| compound | space group | case | method | remark | result | experimental value |
|---|---|---|---|---|---|---|
| PdSe2 | Pa-3 | (100) surface, 9.3 Å film | GGA-PBE | - | average nearest-neighbor distance 2.475 Å; extent of the slab's atomic coordinates along the surface normal 7.868 Å; shortest interatomic contact 2.402 Å | - |
| Al₃Ga₂As₅ | R3m | (112̄0) facet, 4.1 Å thick film | GGA-PBE | - | electron affinity χ 3.66 eV | - |
| cubic BAs | F4̄3m | - | HSE06@PBE | - | theoretical band gap 1.83 eV | band gap 1.82 eV (cubic (zinc blende), single crystal, 300 K, UV-visible absorption) |
| CsKGe2I6 | R3m | - | DFT-LDA | - | E_f -1.12 eV atom⁻¹ | - |
| AlRe₂B₂ | Cmmm | (110) facet, 8.8 Å thick film | DFT-LDA | - | WF 5.10 eV | - |
| SnGe₃Si₈ | P3m1 | substitutional antimony on the silicon site (site 5 of 8), 1 of 24 replaced | GGA-PBE | doubtful: it includes the strain energy of another functional's geometry | substitution energy 0.82 eV | - |
| CdTaVO6 | Cm | (010) surface, 3.7 Å film | GGA-PBE | - | IP 7.51 eV | - |
| pseudobrookite-type Ti₂MgO₅ | - | - | GGA-PBE | - | theoretical band gap 2.80 eV | band gap 3.4 eV (pseudobrookite) |